Simulation summary

At the HSE06 level, ScCoAgZn [Imm2] shows a theoretical band gap Eg of 0.00 eV. At the HSEsol level, Ti3Fe2Zn [P4/mmm, #123] (pressure: 2.5 GPa) shows a density of states N(E) averaged over approximately EF ± 0.2 eV of 0.164 states/eV per atom. At the r²SCAN level, Cd6MgS7 [R3m, #160] shows a single-crystal elastic constant C13 of 42.74 GPa, a single-crystal elastic constant C33 of 95.99 GPa, a single-crystal elastic constant C44 of 15.14 GPa, a Poisson's ratio νH in the Hill approximation of 0.367, a polycrystalline longitudinal sound velocity of 4.370 km s⁻¹ and a polycrystalline shear wave velocity of 2.000 km s⁻¹. At the r²SCAN level, ZrTi2Ag [P4/mmm] shows a basal-plane resistivity scaling figure of merit (ρ0λ) of 14.84 10⁻¹⁶ Ω m² and a c-axis resistivity scaling figure of merit (ρ0λ) of 20.29 10⁻¹⁶ Ω m². According to HSE06+D3, carbon dioxide [P42/mnm, #136] (remark: doubtful: two programs disagree under rVV10) has an atomic volume of 15.1 A^3/atom. Experiment gives CO2 (Pa-3) a volume of 14.82 Å³/atom (150 K, diffraction). At the GGA-PBEsol level, MnCo5P [P4/mmm] shows a polycrystalline shear wave velocity of 4.134 km s⁻¹ and an elastic Debye temperature θD of 624.3 K. At the HSE06 level, BaAlSb2O8 [P-3m1, #164] shows a density of states N(E) averaged over approximately EF ± 0.4 eV of 0.603 states/eV per atom. At the MACE-MPA-0 (machine-learned potential) level, strontium metatantalate [Pbam, #55] shows a highest Γ-point phonon frequency of the simulation cell of 842.9 cm-1. According to GFN1-xTB (tight binding), Cu3AgCl4 [I-42m] (+0.8% biaxial strain in the (001) plane) has a theoretical direct gap Eg,dir of 1.681 eV. At the HSE12 level, FeTaTeSe2 [Pm, #6] (remark: not the ground state) shows a magnetization M of 0.60 μB per atom. According to r²SCAN, SrCu2Ge [R-3m, #166] has a basal-plane resistivity scaling figure of merit (ρ0λ) of 13.76 10⁻¹⁶ Ω m² and a c-axis resistivity scaling figure of merit (ρ0λ) of 30.24 10⁻¹⁶ Ω m². At the PBE0 level, nickel gallium sulfide [C2/m, #12] (-4.5% strain along [010], no Poisson relaxation) shows a magnetization M of 0.00 μB per atom.